Computed values

[GFN1-xTB (tight binding)] trigonal Ge1 Si11 (space group P3m1, trigonal): shear modulus (Hill average) = 45.57 GPa, Young's modulus (Hill average) = 115.6 GPa, elastic constant C11 = 150.7 GPa, elastic constant C12 = 53.07 GPa, elastic constant C13 = 45.33 GPa
[MEAM (force field)] Pd3Ni5 (space group P2/m) (remark: without LO-TO splitting): highest zone-center phonon = 268 cm⁻¹
[PBEsol] trigonal Ca1 Cd1 O3 Zn1 (space group P3m1, trigonal), (0001) biaxial strain, ε = -4.5%: volume = 14.3 Å³ per atom
[PET-OMAD-S (machine-learned potential)] orthorhombic ordered ZnS0.25Se0.5Te0.25 (space group Amm2, orthorhombic) (remark: without LO-TO splitting): highest zone-center phonon = 280 cm⁻¹
[HSE06] trigonal Ge2 In1 S5 Sb1 (space group P3m1, trigonal) (remark: doubtful: the gap is so narrow that the bands may be crossed or inverted): computed smallest direct gap = 0.139 eV
[PET-MAD-S 1.6 (machine-learned potential)] ZrTi2NbN4 (space group P2/m): formation energy = -1.75 eV per atom
[PBE] SnSiGe2 (space group P3m1), -3% uniaxial strain along [1-100]: mean transverse strain = 0.724 %
[r2SCAN] hexagonal MoP: computed band gap = 0.00 eV; vs experiment: band gap 0 eV (a metal, no gap)
[PET-MAD-S 1.6 (machine-learned potential)] trigonal I1 Mg2 P1 (space group P3m1, trigonal) (remark: without LO-TO splitting): highest zone-center phonon = 318 cm⁻¹
[MACE-MPA-0 (machine-learned potential)] Sn2SiGeS8 (space group Pmmm): volume = 21.9 Å³ per atom
[PBEsol] orthorhombic B2 C2 Ga1 Mg1 (space group Pmm2, orthorhombic): density = 3.637 g/cm³, mean distance to the nearest neighbour = 1.855 Å, lattice constant a = 2.584 Å, lattice constant b = 5.010 Å, lattice constant c = 4.926 Å, mean distance from the Ga site to its 12 nearest neighbours = 2.745 Å
[PBEsol] trigonal ordered Ga0.5Al0.5As (space group P3m1, trigonal), (0001) biaxial strain, ε = +0.75%: volume = 23.3 Å³ per atom